Crystal & Space group & Case & Functional & Remark & top zone-centre optical mode [cm⁻¹] & measured \\
\hline
NaCl-type CaSe & - & -2% equibiaxial strain in (001) & GGA-PBEsol & without LO-TO splitting & 208 & unstrained CaSe (Fm-3m): highest zone-centre phonon = 168 cm⁻¹ (single crystal, infrared reflection) \\
AlB2-type NbB2 & - & -1% equibiaxial strain in (11-20) & GGA-PBEsol & without LO-TO splitting & 834 & - \\
hafnium niobium carbide HfNbC2 & P-3m1 & - & r2SCAN meta-GGA & without LO-TO splitting & 647 & - \\
niningerite (MgS) & - & - & GGA-PBEsol & without LO-TO splitting & 245 & highest zone-centre phonon = 240 cm⁻¹ (infrared spectroscopy) \\
CaCAs2 & R-3m & - & GGA-PBEsol & without LO-TO splitting & 1104 & - \\
B2 AuZn & Pm-3m & uniaxially strained by -0.5% along [111] & MACE-MPA-0 (machine-learned potential) & without LO-TO splitting & 129 & - \\
ordered Hf0.5Zr0.5C & R-3m & - & MACE-MPA-0 (machine-learned potential) & without LO-TO splitting & 686 & - \\
hcp Ag & - & uniaxially strained by +1% along [1-100] & revPBE & without LO-TO splitting & 169 & - \\
Al2GaP2As & I-4m2 & - & PET-MAD-S 1.6 (machine-learned potential) & without LO-TO splitting & 444 & - \\
magnesium silver phosphide MgAgP & F-43m & - & GGA-PBEsol & without LO-TO splitting & 227 & - \\
Ta3NbC2 & P3m1 & - & PET-OMat-S (machine-learned potential) & without LO-TO splitting & 632 & - \\
anatase TiO2 & I41/amd & -1% biaxial strain in the (001) plane & GGA-PBEsol & without LO-TO splitting & 645 & unstrained TiO2 (anatase, I41/amd): highest zone-centre phonon = 639 cm⁻¹ (powder, Raman) \\